Calculated properties

InGaAsSb(11-20) (P3m1), 6.6 Å thin film by DFT (PBEsol) => VBM depth below vacuum 4.99 eV
HfPtS2Se2 (Pm) by r2SCAN+D3(BJ) => unit cell dimension a 5.959 Å, b lattice parameter 3.651 Å, lattice parameter c 6.015 Å
ZrTaS2Se2 (Pm), sheet, 2 layers by r2SCAN+D3(BJ) (remark: doubtful) => density of electronic states g(E) within roughly 0.2 eV on either side of the Fermi level 0.397 states/eV per atom
TaWS3Se (P3m1), Sb(S) (site 3 of 6), with 16.7% antimony by r2SCAN+D3(BJ) => density of electronic states g(E) within roughly 0.4 eV on either side of the Fermi level 0.284 states/eV per atom
CoFe (Imma), (001) surface, 11.9 Å film by r2SCAN meta-GGA => calculated energy gap 0.00 eV; vs measured: bulk CoFe (phase not stated): band gap = 0 eV (metallic, no gap)
MnCo6Pt (P4/mmm) by DFT (PBE) (remark: doubtful: it includes the strain energy of another functional's geometry) => formation energy per atom 0.09 eV atom⁻¹
SnGe3 (P3m1), In(Sn) (site 2 of 2), with 25% indium by DFT (PBEsol) => unit cell dimension a 4.139 Å, lattice parameter c 13.82 Å, average of the 4 shortest interatomic distances from the doping site 2.632 Å, ΔV_atom/V_atom -0.300 %
NiAs (nickel monoarsenide), (11-20) slab, t ≈ 7 Å, outermost Ni atoms replaced with Mn by DFT (PBE) => average nearest-neighbor distance ⟨dNN⟩ 2.417 Å, thickness between the outermost atoms 5.681 Å, distance from a substituted site to the nearest host atom in the film 2.403 Å
HfNbTi2O8 (P422) by DFT (PBEsol) => atomic volume 10.1 A^3/atom
graphite (carbon) (P6_3/mmc), atomically thin sheet, layer count 3 by rVV10 => average nearest-neighbor distance ⟨dNN⟩ 1.426 Å, thickness between the outermost atoms 6.801 Å, average interlayer spacing 3.401 Å
GaAlAsSb (R3m), neutral V(Sb), 28-atom simulation cell, with respect to the elemental phases by DFT (PBE) (remark: doubtful: it includes the strain energy of another functional's geometry) => ΔEf 1.85 eV
rock-salt ScN (Fm-3m), (001) surface, 13.6 Å film by DFT (PBE) => average nearest-neighbor distance ⟨dNN⟩ 2.211 Å, extent of the slab's atomic coordinates along the surface normal 11.17 Å, shortest interatomic distance 2.181 Å
S-MgCuAl2 by PBE+D4 (remark: doubtful: it includes the strain energy of another functional's geometry) => formation energy per atom -0.14 eV atom⁻¹; vs measured: formation enthalpy = -63.22 kJ/mol
SnGe3O8 (P2/m) by SevenNet-0 (machine-learned potential) => highest phonon frequency at q = 0 for the cell used in the calculation 770.8 cm^-1
B2NAs (Cm) by DFT (PBE) => unit cell dimension a 6.183 Å, b lattice parameter 2.796 Å, lattice parameter c 5.154 Å, ρ_calc 4.206 g/cm³, average nearest-neighbor distance ⟨dNN⟩ 1.649 Å, conventional unit cell angle β 101.6 degrees
CoCuSbAs(11-20) (P3m1), 5.7 Å thin film by DFT (PBEsol) => average nearest-neighbor distance ⟨dNN⟩ 2.366 Å, extent of the slab's atomic coordinates along the surface normal 4.378 Å, shortest interatomic distance 2.256 Å